orthorhombic antimony selenide, biaxial ε∥ = -3%, (010) plane / r2SCAN+D3(BJ) / average volume per atom: 26 A^3/atom [expt.: unstrained Sb2Se3 (Pnma): volume = 26.92 Å³/atom (diffraction)]
TlAsF6 (thallium hexafluoroarsenate) in R-3, #148, biaxial ε∥ = +3%, (11-20) plane / BEEF-vdW / average volume per atom: 18 A^3/atom